Calculated properties

crystal	symmetry	case	experimental value	method	remark	result
Zn2Ti3Nb2N4	R-3m	(0001) surface	-	r²SCAN	-	ΔE_O* (r2SCAN) -0.65 eV; r²SCAN adsorption energy of CO -0.61 eV; E_ads(O) − E_ads(CO) (r²SCAN) -0.04 eV
Ta₄₉As₆Se₁₇	No. 25	-	-	r²SCAN+rVV10	-	density 13.38 g/cm³; energy above the lowest-energy combination of other phases 44 meV/atom; cohesive energy Ec 7.04 eV per atom; D(EF) 0.43 per eV per atom
BaGeN₂	No. 64	-	-	the study of doping limits (r²SCAN+rVV10, against HSE06's band edges)	-	EF − EV at the p-type doping limit 0.89 eV
PaTe₃	No. 11	(001) surface	-	r²SCAN+rVV10	-	surface energy 0.18 J/m²
Tb₂S₃	No. 62	-	-	G₀W₀@r²SCAN	4f levels left out	minimum direct G0W0 band gap (r2SCAN starting point) 1.74 eV; direct QP gap minus fundamental QP gap (G_0W_0 from r2SCAN) 0.00 eV
Sr₂MgN₂	No. 11	-	-	r²SCAN+rVV10	-	⟨γ⟩_Wulff 0.79 J/m²; percentage of total facet area from the dominant form in the equilibrium morphology 28 %; equilibrium morphology flatness 1.19; crystal elongation from the Wulff construction 1.18; sphericity Ψ of the equilibrium particle shape 0.89; E_f of a 5 nm nanoparticle -0.659 eV per atom
Cs2HgO2	I4/mmm	-	volume 27.46 Å³/atom (diffraction)	r²SCAN+rVV10	-	mean atomic volume 27.4 Å³/atom
Lu7YInAl7O24	P-1	-	-	a learned potential, harmonic, on a structure that the potential relaxed and DFT didn't	-	frequency of the softest zone-centre optic mode with a machine-learning interatomic potential (negative when imaginary) 85 cm-1; maximum phonon frequency at Γ from a machine-learned interatomic potential (no NAC) 775 cm-1; lowest cell-doubling zone-boundary phonon frequency (MLIP, imaginary modes shown as negative) 52 cm-1; largest imaginary phonon frequency from a machine-learning potential (given as negative, 0 if none) 0 cm-1; maximum phonon frequency (machine-learning potential) 780 cm-1; MLIP-predicted mean phonon wavenumber 396 cm-1
Zr₆In₂C	No. 225	(301) surface	-	r²SCAN	-	vacuum work function 3.67 eV
Pt₆PbSn	No. 139	-	-	r²SCAN	-	formation energy per atom -0.20 eV per atom
Sr₂NbO₄	No. 64	-	-	r²SCAN	-	elastic shear modulus 63 GPa; E-modulus 164 GPa
SnP₂N₄	No. 33	substitutional Si impurity at the P site (Si_P)	-	the study of a defect (r²SCAN+rVV10, against HSE06's band edges, with one trapped carrier's self-interaction removed)	-	defect formation energy at mid-gap under the most favorable growth conditions 0.37 eV